Simulation summary

Ca2LaCu2GaO7 [Ima2]
functional: r²SCAN+U
volume per atom: 12.8 Å³ per atom

Cu5Au2Zn [I4/mmm]
functional: DFT (r2SCAN)
volume per atom: 13.2 Å³ per atom

cubic Mn$_4$Ca$_3$Ge$_4$ [I$\bar{4}$3m, no. 217]
functional: DFT (r2SCAN)
volume per atom: 20.9 Å³ per atom

cubic CrNi$_3$Se$_4$ [P$\bar{4}$3m, no. 215]
functional: DFT (r2SCAN)
volume per atom: 19.6 Å³ per atom

tetragonal Bi$_2$Yb$_2$RbCs [P4mm, no. 99]
functional: r²SCAN+rVV10
volume per atom: 42.5 Å³ per atom

triclinic C$_{21}$H$_{15}$N$_3$O [P$\bar{1}$, no. 2]
functional: r²SCAN+rVV10
volume per atom: 9.3 Å³ per atom

cubic PtPdHfMg [F$\bar{4}$3m, no. 216]
functional: DFT (r2SCAN)
volume per atom: 16.9 Å³ per atom

triclinic C$_{13}$H$_{15}$FO$_2$ [P$\bar{1}$, no. 2]
functional: r²SCAN+rVV10
volume per atom: 8.4 Å³ per atom

monoclinic Sn$_2$YTl$_3$Se$_6$ [C2/m, no. 12]
functional: r²SCAN+rVV10
volume per atom: 27.9 Å³ per atom

tetragonal Fe$_2$SeS [P4mm, no. 99]
functional: r²SCAN+rVV10
volume per atom: 19.6 Å³ per atom

tetragonal ZnMgCa$_2$ [P4/mmm, no. 123]
functional: DFT (r2SCAN)
volume per atom: 27.7 Å³ per atom

tetragonal NbKCs$_2$Po$_4$ [I$\bar{4}$2m, no. 121]
functional: r²SCAN+rVV10
volume per atom: 45.8 Å³ per atom

C7H6S5 [P-1]
functional: r²SCAN+rVV10
volume per atom: 13.2 Å³ per atom
measured: volume = 13.97 Å³/atom (291 K, diffraction)

monoclinic Au$_4$Sr$_8$Ba [C2/m, no. 12]
functional: DFT (r2SCAN)
volume per atom: 44.1 Å³ per atom

tetragonal Ni$_6$MnZr [P4/mmm, no. 123]
functional: DFT (r2SCAN)
volume per atom: 12.1 Å³ per atom

cubic PuNaCs$_2$Br$_6$ [Fm$\bar{3}$m, no. 225]
functional: r²SCAN+U
volume per atom: 37.9 Å³ per atom

orthorhombic WPtRbO$_6$ [Imma, no. 74]
functional: DFT (r2SCAN)
volume per atom: 14.7 Å³ per atom

tetragonal Co$_2$Ba$_4$S$_4$I$_5$ [I4/m, no. 87]
functional: r²SCAN+rVV10
volume per atom: 32.1 Å³ per atom

CeCu2Sn2 [P4/nmm]
functional: DFT (r2SCAN)
volume per atom: 21.1 Å³ per atom

orthorhombic Rh$_3$V$_2$ [Immm, no. 71]
functional: DFT (r2SCAN)
volume per atom: 13.5 Å³ per atom

Ba2GdAlSe5 [P-1]
functional: r²SCAN+rVV10
volume per atom: 29.4 Å³ per atom

Ba2SrZn [P4/mmm]
functional: DFT (r2SCAN)
volume per atom: 47.4 Å³ per atom

rhombohedral InFeO$_3$ [R$\bar{3}$, no. 148]
functional: r²SCAN+U
volume per atom: 11.5 Å³ per atom
measured: InFeO3 (P63/mmc): volume = 11.67 Å³/atom (296 K, diffraction)

monoclinic NiBaN$_3$ [C2/m, no. 12]
functional: DFT (r2SCAN)
volume per atom: 19.2 Å³ per atom